| Crystal | Symmetry | System | Functional | Remark | Highest Γ-point phonon frequency [1/cm] | experiment |
|---|---|---|---|---|---|---|
| Zn<sub>4</sub>Mg<sub>3</sub>Se<sub>7</sub> | R3m | - | DFT (PBEsol) | without LO-TO splitting | 334 | - |
| AlNiCo<sub>2</sub> | P4/mmm | at 12 GPa | EAM (force field) | doubtful: it relaxed to a cell whose proportions differ from the given one's by over 8%; without LO-TO splitting | 378 | - |
| Pt<sub>4</sub>S<sub>2</sub>Se<sub>5</sub>Te | P3m1 | +1.5% biaxial strain in (0001), no Poisson relaxation | rVV10 | without LO-TO splitting | 275 | - |
| BiAsSe | C2/m | at 1 GPa | HSE06+D3(BJ) | without LO-TO splitting | 231 | - |
| ZnBe<sub>3</sub>SeTe<sub>3</sub> | Pm | - | r2SCAN meta-GGA | without LO-TO splitting | 516 | - |
| Sr3SiO5 | P-43m | - | MACE-MPA-0+D3(BJ) (machine-learned potential) | without LO-TO splitting | 876 | - |
| TaInO<sub>4</sub> | Cmmm | lattice fixed to that of GaTaO<sub>4</sub> | HSE06 hybrid DFT | without LO-TO splitting | 975 | unstrained TaInO4 (P2/c): highest zone-centre phonon 829 cm⁻¹ (powder, Raman scattering) |
| Pt<sub>3</sub>Ti<sub>3</sub>Ge<sub>2</sub>Si | P3m1 | - | DFT (PBEsol) | without LO-TO splitting | 322 | - |